BiScZr (space group I4/mmm)
functional: hybrid DFT (HSE06)
density of states within about 0.4 eV of the Fermi level: 0.763 states/eV per atom

phosphonium bromide (PH₄Br) (space group P4/nmm), isolated sheet, N = 2 layers
functional: r2SCAN+D3(BJ)
ionization potential: 7.36 eV

rock-salt indium monoarsenide, Te dopant on an As site, 1 out of 16
functional: PBEsol+D3
remark: doubtful
density of states within about 0.4 eV of the Fermi level: 0.553 states/eV per atom

Ru3NiAl6 (space group Amm2)
functional: MACE-MPA-0 (machine-learned potential)
shear modulus (Hill average): 96.44 GPa
Young's modulus (Hill average): 243.6 GPa
Poisson's ratio (Hill average): 0.263
longitudinal speed of sound in a polycrystal: 6.822 km/s
transverse speed of sound in a polycrystal: 3.869 km/s
elastic Debye temperature: 537.9 K

As₁₂Cd₃GeSn₅Zn₃ (space group P1)
functional: DFT-PBEsol
volume: 26.0 Å³ per atom

Nb₂O₆SrTa₂ (space group P4/mmm), Ti dopant on a Ta site, 1 out of 6
functional: DFT (r2SCAN)
density of states within about 0.4 eV of the Fermi level: 0.214 states/eV per atom

AgBaNaSe₄Sn (100) surface (space group I-4), d_slab = 3.7 Å
functional: hybrid DFT (HSE06)
ionization potential: 6.34 eV

Sn5Ge4Si (space group Cm), neutral Sn vacancy (site 5 of 5), 30-atom cell, from the pure elements
functional: DFT (LDA)
remark: doubtful: it includes the strain energy of another functional's geometry
defect formation energy: 2.57 eV

N₂VZr₂ (110) surface (space group C2/m), d_slab = 8.2 Å
functional: DFT (LDA)
work function: 3.16 eV

Al₂Mo₇Nb₅Pt₂ (space group Pm), neutral antisite Mo on the Al sublattice (next to 7 Mo and 5 Nb), 32-atom simulation cell, with respect to the elemental phases
functional: hybrid DFT (HSE06)
remark: doubtful: it includes the strain energy of another functional's geometry
defect formation energy: 0.97 eV

Cd₃Se₄Sn (100) surface (space group I-42m), d_slab = 9.4 Å
functional: AM05
ionization potential: 5.10 eV

CaGePRh₂ (space group I4mm)
functional: revTPSS
density of states within about 0.4 eV of the Fermi level: 0.485 states/eV per atom

AlCl₆In (space group C2), isolated sheet, 1 ML
functional: r2SCAN+D3(BJ)
cleavage energy: 0.18 J/m²

GeS2 (space group Fdd2), (100) surface, 11.9 Å film
functional: DFT-PBEsol
remark: doubtful: the cells may differ in a second way, such as a distortion that only some of them made, so their differences needn't come from the stated change
ionization potential: 6.20 eV

BeNa2SiSe4 (space group I-4)
functional: DFT-PBEsol
volume: 23.1 Å³ per atom

CeRu2Ge2 (space group I4/mmm), neutral Ge-on-Ru antisite, 25-atom cell
functional: PBEsol+SOC
density of states within about 0.4 eV of the Fermi level: 1.597 states/eV per atom
net spin moment of the cell: 1.709 μB
largest spin moment on one atom: 0.311 μB
largest orbital moment on one atom, in size: 0.280 μB

Al₃Ir₂RhZr₃ (space group P-62m)
functional: DFT-PBEsol
bulk modulus: 172 GPa

Bi₂O₆SrZr (space group R3), neutral vacant Zr site, 40-atom simulation cell, with respect to the elemental phases
functional: rev-vdW-DF2
remark: doubtful: it includes the strain energy of another functional's geometry
defect formation energy: 12.25 eV

BaIn₂Sb (space group P4mm), neutral antisite In on the Ba sublattice, 32-atom simulation cell, with respect to the elemental phases
functional: r2SCAN+D4
defect formation energy: 2.73 eV

In3AlAs4 (space group R3m), neutral As interstitial, 48-atom cell
functional: hybrid DFT (HSE06)
remark: doubtful: a missing or small moment may come from starting with too little spin, or none
calculated gap between filled and empty levels: 0.000 eV
net spin moment of the cell: 0.000 μB
largest spin moment on one atom: 0.000 μB

NbPt₉Zr₂ (space group P4/mmm), neutral vacant Pt site (site 3 of 4), 24 atoms per supercell
functional: hybrid DFT (HSE06)
remark: doubtful: the average over energy may be far from the value at the Fermi level itself, and can even change the other way
density of states within about 0.4 eV of the Fermi level: 0.412 states/eV per atom

FeLaMnSi₂ (100) surface (space group I-4m2), d_slab = 4.0 Å
functional: HSEsol
density of states within about 0.2 eV of the Fermi level: 0.348 states/eV per atom
spin polarisation near the Fermi level: 3.62 %
largest spin moment on one atom: 4.097 μB

Cd₂HgMgTe₆Zn₂ (space group Cm)
functional: DFT (r2SCAN)
hole mass (harmonic mean over directions): 0.272 m_e
energy of mixing from Mg3Cd2HgTe6 and Zn3Cd2HgTe6 in the Cm structure: 4.405 meV/atom

FeSO4F (space group C2/c)
functional: MGGAC
remark: not the ground state
largest spin moment on one atom: 4.319 μB
lab value: ordered moment 4.32 μB (for Fe, at 2 K, by neutron diffraction)

HgNa₂Se₂ (space group I4/mmm), neutral vacant Hg site, 25 atoms per supercell
functional: DFT-PBEsol
net spin moment of the cell: 1.985 μB
largest spin moment on one atom: 0.327 μB

Ge₂PbSe₈Sr₃ (space group C2)
functional: DFT (r2SCAN)
density: 5.060 g/cm³
mean distance to the nearest neighbour: 2.564 Å
lattice constant a: 10.62 Å
lattice constant b: 7.559 Å
lattice constant c: 10.20 Å
β of the conventional cell: 90.55 °

CaCoSi (space group P4/nmm), (100) surface, 9.7 Å film
functional: r2SCAN+rVV10
density of states within about 0.2 eV of the Fermi level: 0.772 states/eV per atom

Sc₃Se₂Te₂ (space group C2/m)
functional: OFR2
density of states within about 0.2 eV of the Fermi level: 0.352 states/eV per atom

CoCuScSn (space group F-43m), neutral antisite Co on the Cu sublattice, 32 atoms per supercell
functional: DFT (r2SCAN)
mean outward shift of the defect site's first shell of neighbours: -0.032 Å
largest shift of a host atom: 0.034 Å

B₄Ta₃ (space group Immm), vanadium dopant on a Ta site (12-fold site), 1 out of 15
functional: r2SCAN+D3(BJ)
density of states within about 0.4 eV of the Fermi level: 0.274 states/eV per atom

Nb₂PdSi₂ (100) surface (space group P4/mbm), d_slab = 12.8 Å
functional: HISS
work function: 3.73 eV

ScIn2AlN4 (space group R-3m), neutral N vacancy (next to 3 In and 3 Sc), 32-atom cell, from the pure elements
functional: DFT-PBEsol
defect formation energy: 2.90 eV